Q: What does SevenNet-l3i5 (machine-learned potential) give for rhombohedral SrMgPdAg (R3m, #160)?
A: The min. optical phonon freq. at Γ (imag. as negative) is 70.37 cm⁻¹.

Task: estimate the HSE06 hybrid DFT result for neutral $\mathrm{Va_{Ca}}$ (10-fold site) in triclinic SrCa$_{3}$Rh (P-1, #2) (calculated in a cell of 30 atoms).
Answer: density of states N(E) averaged over approximately E$_{F}$ ± 0.4 eV 0.566 states/eV per atom

Q: What does PET-OMat-S (machine-learned potential) give for tetragonal Tm$_{2}$Au$_{2}$In (P4/mbm, #127)?
A: The E$_{f}$ is -0.85 eV per atom.

Task: estimate the r2SCAN meta-GGA result for $\mathrm{Cd_{Tl}}$ (site 1 of 2) in monoclinic ordered K$_{0.5}$Na$_{0.5}$TlBr$_{2}$ (P2/m, #10) (1-in-8 replacement).
Answer: unit cell dimension a 7.887 angstrom, unit-cell edge length b 4.544 angstrom, unit-cell edge length c 8.076 angstrom, mean dopant–neighbour distance over the 6 closest atoms 3.392 angstrom and volume change per atom 0.054 %

Task: estimate the DFT-LDA result for $\mathrm{P_{O}}$ (next to 2 Ru) in tetragonal Ca$_{2}$Ru$_{2}$O$_{7}$ (I4$_{1}$/amd, #141) (1-in-28 replacement) (remark: doubtful: it includes the strain energy of another functional's geometry).
Answer: energy of substitution 4.92 eV

Q: What does HISS give for Sb substituting for P (site 3 of 3) in In7NP6 (Cm) (1 in 12)?
A: The theoretical maximum gap around the Fermi energy is 0.490 eV and the theoretical electronic gap between occupied and empty levels is 0.490 eV.

Q: What does DFT (PBEsol) give for hexagonal Pd$_{5}$Zn (P-62m, #189)?
A: The theoretical VBM–CBM gap is 0.00 eV.

Q: What does r2SCAN+D3(BJ) give for neutral $\mathrm{Va_{O}}$ (2-fold site) in NaInGe$_{2}$O$_{6}$ pyroxene (relative to the pure elements, supercell of 40 atoms)?
A: The formation energy E$_{f}$ is 3.87 eV.

Task: estimate the DFT-LDA result for rhombohedral Hf$_{2}$TiTe$_{6}$ (R-3, #148).
Answer: density of states N(E) averaged over approximately E$_{F}$ ± 0.2 eV 0.453 states/eV per atom

Q: What does DFT (PBEsol) give for neutral $\mathrm{Va_{Ru}}$ in tetragonal RuIr$_{3}$ (P4/mmm, #123) (32-atom supercell, Ir-rich conditions)?
A: The formation energy E$_{f}$ is 2.51 eV.

Task: estimate the DFT (PBEsol) result for neutral $\mathrm{Kr_{i}}$ in monoclinic K$_{2}$BaThS$_{4}$ (P2/m, #10) (relative to the pure elements, supercell of 32 atoms).
Answer: formation energy E$_{f}$ 1.84 eV

Task: estimate the BEEF-vdW result for a (11-20)-oriented surface of rhombohedral RhTeS$_{2}$ (R-3m, #166) (10.6-Å-thick slab).
Answer: theoretical VBM–CBM gap 0.00 eV

Q: What does PET-OMat-S (machine-learned potential) give for orthorhombic Ba$_{3}$Sr$_{2}$Pd (Immm, #71)?
A: The E$_{f}$ is -0.21 eV per atom.

Q: What does PET-MAD-S 1.6 (machine-learned potential) give for trigonal FrAg$_{3}$S$_{2}$ (P-3m1, #164) (remark: doubtful: it relaxed to a cell whose proportions differ from the given one's by over 8%)?
A: The E$_{f}$ is -0.50 eV per atom.

Q: What does r2SCAN+SOC give for $\mathrm{Sb_{Te}}$ (site 2 of 2) in rhombohedral KZrTe$_{2}$ (R3m, #160) (1-in-14 replacement)?
A: The density of states N(E) averaged over approximately E$_{F}$ ± 0.4 eV is 0.524 states/eV per atom.

Q: What does PET-OMat-S (machine-learned potential) give for orthorhombic Pt$_{4}$NiAlCo$_{4}$ (Cmmm, #65) (remark: doubtful: the cell and its end members may not have kept one structure)?
A: The formation energy referenced to the Cmmm phases of Pt$_{4}$NiAl$_{5}$ and Pt$_{4}$NiCo$_{5}$ is -11.71 meV atom⁻¹.

Task: estimate the DFT (PBEsol) result for Ti3Cu2AgAl9 (R3).
Answer: mean atomic volume 16.8 Å³ per atom

Task: estimate the r2SCAN+D3(BJ) result for $\mathrm{In_{Mo}}$ (site 4 of 4) in trigonal ordered MoS$_{1.75}$Te$_{0.25}$ (P3m1, #156) (1-in-12 replacement) (remark: doubtful).
Answer: total spin magnetic moment of the cell 0.191 μB and largest atomic spin magnetic moment 0.040 μB

Q: What does r2SCAN-L give for tetragonal Pd$_{2}$NiIn$_{3}$ (P4/mmm, #123)?
A: The theoretical VBM–CBM gap is 0.00 eV.

Q: What does HSEsol give for Pt substituting for Co in Nb2CoSi2 (C2/m) (1 in 6)?
A: The density of states N(E) averaged over approximately E$_{F}$ ± 0.4 eV is 0.345 states/eV per atom.

Q: What does DFT (PBEsol) give for Ca6SeTeS4 (C2)?
A: The E$_{f}$ is -2.05 eV per atom.

Task: estimate the r2SCAN+SOC result for Co substituting for Ir in NbIr3 (Pm-3m) (16.7% Co).
Answer: density of states N(E) averaged over approximately E$_{F}$ ± 0.4 eV 0.481 states/eV per atom

Task: estimate the DFT-LDA result for $\mathrm{S_{Te}}$ (site 1 of 3) in orthorhombic ordered Hg$_{0.25}$Zn$_{0.75}$Te (Pmn2$_{1}$, #31) (1-in-16 replacement) (remark: doubtful: it includes the strain energy of another functional's geometry).
Answer: energy of substitution -0.49 eV

Task: estimate the DFT (PBEsol) result for the (110) surface of Ta2Pd3 (I4/mmm) (4.0 Å film).
Answer: electron work function 4.36 eV

Task: estimate the r2SCAN+D3(BJ)-ATM result for $\mathrm{Cl_{S}}$ in lautite (CuAsS) (Pnma, #62) (1-in-8 replacement).
Answer: energy of substitution 0.41 eV

Task: estimate the B1WC result for trigonal ordered Si$_{0.5}$Ge$_{0.5}$BiTe$_{3}$ (P31m, #157).
Answer: theoretical VBM–CBM gap 1.20 eV

Q: What does DFT (PBEsol) give for hexagonal GdPdTl (P-62m, #189)?
A: The net spin moment is 2.39 μB/atom.

Q: What does SOGGA give for orthorhombic Sr$_{7}$Pd$_{2}$Ag$_{2}$ (Imm2, #44)?
A: The density of states N(E) averaged over approximately E$_{F}$ ± 0.4 eV is 0.607 states/eV per atom.

Q: What does optB88-vdW give for $\mathrm{Rh_{Pt}}$ in Cr3Si-type Nb$_{3}$Pt (1-in-8 replacement)?
A: The density of states N(E) averaged over approximately E$_{F}$ ± 0.4 eV is 1.108 states/eV per atom.

Q: What does HSE06 hybrid DFT give for neutral $\mathrm{Va_{Mo}}$ (site 2 of 2) in orthorhombic Mo$_{2}$IrRh (Pmm2, #25) (calculated in a cell of 32 atoms)?
A: The density of states N(E) averaged over approximately E$_{F}$ ± 0.4 eV is 0.650 states/eV per atom.

Q: What does PET-OMat-S (machine-learned potential) give for bcc Fe (Im-3m, #229)?
A: The mean atomic volume is 11.4 Å³ per atom.
Experiment gives it a volume of 11.76 Å³/atom (298 K, diffraction).

Task: estimate the rMS-RPBEl result for a two-dimensional (2D) nanosheet of rhombohedral Mg$_{2}$SeI$_{2}$ (R-3m, #166) (2-layer-thick film).
Answer: E$_{vac}$ − E$_{VBM}$ 6.16 eV